| Formula | Symmetry | Theory | Remark | V/N [Å³/atom] | observed |
|---|---|---|---|---|---|
| MnHf₆AsP | No. 174 | MACE-MPA-0 (machine-learned potential) | - | 18.4 | - |
| BaCaC2O6 | P21/m | MACE-MPA-0 (machine-learned potential) | - | 13.9 | volume = 13.32 Å³/atom (diffraction) |
| Co6HfZrTiSi6 | Fmm2 | SevenNet-0 (machine-learned potential) | - | 13.3 | - |
| PdNiAuIn2 | P3m1 | r2SCAN+rVV10 | - | 17.7 | - |
| NbWV2S5Te3 | Pm | DFT (LDA) | doubtful | 19.6 | - |
| Y3Rh2In | P4/mmm | DFT (PBEsol) | - | 21.6 | - |
| BaMgLa2O5 | Immm | hybrid DFT (HSE06) | - | 15.5 | - |
| Cs4KCuO2S | P4/mmm | hybrid DFT (HSE06) | - | 34.0 | - |
| ordered Cs₀.₅Rb₀.₅AuS₂ | No. 83 | DFT (r2SCAN) | - | 28.2 | - |
| NiRh₄ | No. 87 | DFT (r2SCAN) | - | 13.2 | - |
| PdTi₂Hf₄Sb | No. 6 | hybrid DFT (HSE06) | - | 19.5 | - |
| pyroxene-type GaBiO₃ | - | DFT (PBEsol) | - | 13.8 | - |
| In₄B₄P₂SbAs₅ | No. 121 | DFT (r2SCAN) | - | 20.4 | - |
| La₂SbTe₃ | No. 129 | DFT (PBEsol) | - | 30.4 | - |
| BaCaTi2O6 | Pmm2 | MACE-MPA-0+D3(BJ) (machine-learned potential) | - | 12.4 | - |
| Al₂Ga₂Rh₃RuTa₄ | No. 44 | DFT (PBEsol) | doubtful: it relaxed to a cell whose proportions differ from the given one's by over 8% | 14.9 | - |
| Mo₃CAs | No. 63 | DFT (PBEsol) | - | 13.4 | - |
| Cu₂Rh₃IrSc₆ | No. 8 | DFT (PBEsol) | - | 16.3 | - |
| InPt₂Ca₂ | No. 15 | PET-OMAD-S (machine-learned potential) | - | 22.1 | - |
| AlHg₂CuS₄ | No. 82 | hybrid DFT (HSE06) | - | 22.0 | - |
| PtPdAuGa | P4mm | PET-OMat-S (machine-learned potential) | - | 15.8 | - |
| USb₂O₆ | No. 12 | r2SCAN+D4 | - | 14.9 | volume = 14.96 Å³/atom (diffraction) |
| Cu₂LuYC₂ | No. 69 | hybrid DFT (HSE06) | - | 15.5 | - |
| Ga₄CoRh₃ | No. 123 | DFT (PBEsol) | - | 13.0 | - |